| compound | space group | system | functional | volume per atom [A^3/atom] | experimental value |
|---|---|---|---|---|---|
| Zr2VRu3Si3 | Amm2 | +1.2% biaxial strain parallel to (001) | DFT-PBE | 15.5 | - |
| GeSiCSn | Pmm2 | - | DFT-PBE | 18.5 | - |
| zinc-blende CdSe | F-43m | at 2 GPa | PBEsol+D3(BJ) | 26.2 | CdSe (P63mc) at ambient pressure: volume 28.05 Å³/atom (diffraction) |
| Na2YAuI6 | Fm-3m | - | PET-MAD-S 1.6 (machine-learned potential) | 42.3 | - |
| CsTiBr3 | P63/mmc | - | DFT-PBEsol | 29.9 | volume 32.27 Å³/atom (diffraction) |
| LuAlO3 | R3m | - | DFT-PBEsol | 11.3 | - |
| FeCoNi | P2/m | +0.8% uniaxial strain along [001] | EAM (force field) | 11.3 | - |
| MnP2O7 | P63/m | ferromagnetic (0001) sheets with alternating magnetization | DFT-PBEsol | 12.3 | - |
| K2BiSbO6 | Fm-3m | under 9 GPa | DFT-PBE | 13.4 | - |
| Li2MgPb | Fm-3m | - | MS2 | 19.3 | volume 19.49 Å³/atom (diffraction) |
| SnMoS4 | P2/m | - | r2SCAN+rVV10 | 20.9 | - |
| Pd3Ir | C2/c | - | DFT (LDA) | 14.0 | - |
| In3Ga2AlAs6 | P-4m2 | uniaxial strain ε = +2.4% along [100] | PET-OMAD-S+D3(BJ) (machine-learned potential) | 24.9 | - |
| AlB5P6 | P-62m | - | GFN1-xTB (tight binding) | 17.4 | - |
| ZrN | F-43m | - | SevenNet-0 (machine-learned potential) | 15.5 | ZrN (Fm-3m): volume 11.99 Å³/atom (diffraction) |
| MoZn3 | Pm-3m | - | rev-vdW-DF2 | 14.2 | - |